Simulation summary

PtRuGeSi [P2<sub>1</sub>, monoclinic], (001) slab, 14.8-Å-thick slab; LAK; work function Φ 4.35 eV
NiFeB<sub>2</sub> [Pmn2<sub>1</sub>, orthorhombic], (100) slab, 7.7-Å-thick slab; RPBE (remark: doubtful); work function Φ 4.94 eV
SiC (carborundum) [P3m1, trigonal], (11-20) slab, 6.2-Å-thick slab; DFT-PBE (remark: doubtful); work function Φ 4.78 eV; vs expt.: SiC (phase not stated): work function 3.5 eV (effective Richardson value, thermionic emission)
2H-vanadium(IV) telluride [P6<sub>3</sub>/mmc, hexagonal], two-dimensional structure, thickness of 4 layers; rev-vdW-DF2; work function Φ 5.19 eV; vs expt.: VTe2 (P-3m1): work function 4.7 eV (film, 1 layer, (001) face, 300 K, synchrotron photoemission)
NiSi<sub>2</sub> (nickel disilicide) [P-3m1, trigonal], (0001) slab, 10.6-Å-thick slab; DFT-PBEsol; work function Φ 5.42 eV; vs expt.: NiSi2 (Fm-3m): work function 5.03 eV
CuAgTi<sub>4</sub> [P4/mmm, tetragonal], (110) slab, 4.1-Å-thick slab; DFT-PBEsol; work function Φ 3.95 eV
Ni<sub>2</sub>Pd [P-3m1, trigonal], (11-20) slab, 5.2-Å-thick slab; DFT-PBEsol; work function Φ 4.72 eV
TiSi<sub>2</sub> (titanium disilicide) [Immm, orthorhombic], (010) slab, 8.5-Å-thick slab; DFT-PBE; work function Φ 4.35 eV; vs expt.: TiSi2 (Fddd): work function 3.95 eV